Computed values

With DFT-PBEsol, we obtain for BeGa2SiN4 (space group I-42m) (remark: doubtful: two programs disagree under PBEsol) a lattice thermal conductivity along the c axis at 300 K of 83.37 W/(m K).
With r2SCAN+D3(BJ), we obtain for 2H-tin disulfide (under an applied pressure of 4.5 GPa) (remark: doubtful: two programs disagree under rev-vdW-DF2) a lattice thermal conductivity along the c axis at 300 K of 5.762 W/(m K). In the lab, SnS2 (P-3m1) shows a thermal conductivity of 3.45 W/(m K) (nanostructure, 16 nm, in the basal plane, 295 K, microfabricated thermoelectric measurement platform).
Calculations on aluminum scandium indium nitride (AlSc4InN6) (space group P3m1) with DFT-r2SCAN (remark: doubtful) yield a lattice thermal conductivity along the c axis at 300 K of 7.075 W/(m K).
Calculations on Ba2MgS2I2 (space group I4/mmm) with DFT-PBEsol (remark: doubtful: two programs disagree under PBEsol) yield a lattice thermal conductivity along the c axis at 300 K of 0.615 W/(m K).
With DFT-r2SCAN, we obtain for PbGe2Si7 (space group R3m) (remark: doubtful; metallic, and in good metals electrons carry most of the heat; the lattice part leaves out scattering by electrons, so may be too high) a lattice thermal conductivity along the c axis at 300 K of 5.821 W/(m K).
With DFT-r2SCAN, we obtain for Zn7S2Se3Te2 (space group R3m) (remark: doubtful) a lattice thermal conductivity along the c axis at 300 K of 7.326 W/(m K).
With DFT-PBEsol, we obtain for Ga6AsSb5 (space group P3m1) (remark: doubtful: the k-mesh, or the interpolation on it, may be too coarse) a lattice thermal conductivity along the c axis at 300 K of 15.62 W/(m K).
With DFT-PBEsol, we obtain for InAl3N4 (space group R3m) (remark: doubtful) a lattice thermal conductivity along the c axis at 300 K of 25.98 W/(m K).
With r2SCAN+rVV10, we obtain for 3R-molybdenum ditelluride (remark: doubtful) a lattice thermal conductivity along the c axis at 300 K of 2.192 W/(m K). In experiments on MoTe2 (P63/mmc), the thermal conductivity is 2.5 W/(m K) (single crystal, along c, 300 K, TDTR).
With DFT-r2SCAN, we obtain for Cu2InAlS4 (space group I-42m) (remark: doubtful) a lattice thermal conductivity along the c axis at 300 K of 6.958 W/(m K).
Calculations on Ga2Al5As5Sb2 (space group R3m) with DFT-r2SCAN (remark: doubtful) yield a lattice thermal conductivity along the c axis at 300 K of 16.09 W/(m K).
Calculations on In3Al2Sb5 (space group R3m) with DFT-PBEsol (remark: doubtful: two programs disagree under PBEsol) yield a lattice thermal conductivity along the c axis at 300 K of 6.299 W/(m K).
Calculations on Ga2AlAs3 (space group P3m1) (at 1 GPa) with DFT-PBEsol (remark: doubtful: two programs disagree under PBEsol) yield a lattice thermal conductivity along the c axis at 300 K of 27.77 W/(m K).
Calculations on Mg2SeI2 (space group P-3m1) with rev-vdW-DF2 (remark: doubtful) yield a lattice thermal conductivity along the c axis at 300 K of 0.624 W/(m K).
With DFT-r2SCAN, we obtain for Ga7P2AsSb4 (space group R3m) (remark: doubtful) a lattice thermal conductivity along the c axis at 300 K of 15.53 W/(m K).
With DFT-PBEsol, we obtain for MgBe2Zn2S5 (space group R3m) (remark: doubtful) a lattice thermal conductivity along the c axis at 300 K of 7.071 W/(m K).